DFT results

We ran rev-vdW-DF2 on the (100) facet of matlockite-type BaFCl (film thickness 6.6 Å) and found that its E$_{vac}$ − E$_{VBM}$ is 6.1 eV.

When ordered BeI$_{1.5}$Br$_{0.5}$ [Cm] is calculated with PBE+D3(BJ), the electron band mass is 0.90 mₑ.

When Se substituting for Br in rock-salt AgBr [Fm-3m] (1 in 16) is calculated with DFT-PBEsol, the cell length a is 5.674 Å, the average distance from the dopant site to its 6 nearest neighbors is 2.629 Å and the relative change in volume per atom is 0.012 %.

We ran r²SCAN+D3(BJ)-ATM on substitutional B on the C site in Nb$_{2}$CN [P-6m2] (1 of 12 replaced) and found that its substitution energy is 1.5 eV.

We ran DFT-PBEsol on BaSrZr$_{2}$O$_{6}$ [P4/mmm] and found that its volume is 14 Å3/atom.

We ran EAM (force field) on the (0001) surface of W3Mo [R-3m] (3.7 Å film) and found that its surface energy per unit area is 2.9 J m⁻².

We ran DFT-PBEsol on the (100) facet of RbO [Immm] (film thickness 4.2 Å) and found that its E$_{vac}$ − E$_{VBM}$ is 1.9 eV.

When Sb substituting for Si (site 2 of 2) in GeSi2N4 [Cc] (1 in 8) is calculated with DFT-PBEsol (remark: doubtful), the total magnetic moment per cell is 0.483 Bohr magnetons and the highest spin magnetic moment among all atomic sites is 0.092 Bohr magnetons.

We ran r²SCAN+D3(BJ) on a neutral Mo vacancy (site 1 of 2) in NbWMo2S8 [Pmm2] (24-atom cell) and found that its electronic DOS in a window of about ±0.4 eV centered on the Fermi energy is 0.537 states/eV per atom.

When the (100) facet of ordered ZnSe$_{0.2}$Te$_{0.8}$ [I-4] (film thickness 14.2 Å) is calculated with DFT-PBE, the E$_{vac}$ − E$_{VBM}$ is 5.2 eV.

When a neutral In vacancy (site 1 of 2) in InAl$_{2}$N$_{3}$ [Cm] (36-atom supercell, elemental reference states) is calculated with SevenNet-0 (machine-learned potential), the defect formation enthalpy ΔH$_{f}$ is 5.5 eV.

When alpha-NaHg is calculated with DFT (LDA) (remark: doubtful: it includes the strain energy of another functional's geometry), the ΔE$_{f}$ is -0.2 eV per atom. In the lab, it shows a formation enthalpy of -47.3 kJ/mol (powder, 291 K, calorimetry).

When La substituting for Ca in Ca2BiNbO6 [Amm2] (1 in 8) is calculated with DFT-HSE06 (remark: doubtful), the theoretical largest eigenvalue gap in the neighborhood of the Fermi level is 1.667 eV.

When the (11-20) facet of PbCdS$_{2}$ [R-3m] (film thickness 4.0 Å) is calculated with PBE+D3, the surface energy per unit area is 0.4 J m⁻².

When MgZnSSe [P3m1] is calculated with SevenNet-0 (machine-learned potential), the bulk modulus is 54 GPa.

When a neutral Ti-on-Zr antisite in ZrTi$_{2}$ [P6/mmm] (36-atom simulation cell) is calculated with DFT-PBEsol, the average outward displacement of the defect's nearest neighbors is -0.038 Å and the maximum atomic displacement in the host lattice is 0.042 Å.

When the (110) surface of LiZnN [F-43m] (5.2 Å film) is calculated with PBE+D3(BJ), the conduction band minimum below the vacuum level is 3.3 eV.

When Sr$_{2}$HfTiO$_{6}$ [P4/mmm] is calculated with LAK (remark: doubtful: it includes the strain energy of another functional's geometry), the ΔE$_{f}$ is -3.6 eV per atom.

When NaVO$_{2}$ [C2/m] (+1.5% (001) biaxial strain ({0001} of the parent hexagonal lattice)) is calculated with DFT-PBEsol (remark: not the ground state), the theoretical electronic gap between occupied and empty levels is 0.000 eV.

When Zn$_{2}$La [Fd-3m] is calculated with r²SCAN+rVV10, the electronic DOS in a window of about ±0.4 eV centered on the Fermi energy is 0.500 states/eV per atom.

When Ir$_{2}$SbAsS$_{2}$ [P2$_{1}$] is calculated with DFT-PBEsol, the volume is 17 Å3/atom.

We ran DFT-PBE on ordered AlP$_{0.5}$As$_{0.5}$ [R3m] and found that its volume is 22 Å3/atom.

When ordered Ge$_{0.25}$Si$_{0.75}$O$_{2}$ [C2] is calculated with HSE06@PBE, the theoretical largest eigenvalue gap in the neighborhood of the Fermi level is 6.831 eV and the theoretical electronic gap between occupied and empty levels is 6.831 eV.

We ran DFT (LDA) on ordered Ta$_{0.5}$Nb$_{0.5}$S$_{4}$ [P422] (remark: doubtful) and found that its electronic DOS in a window of about ±0.4 eV centered on the Fermi energy is 0.248 states/eV per atom.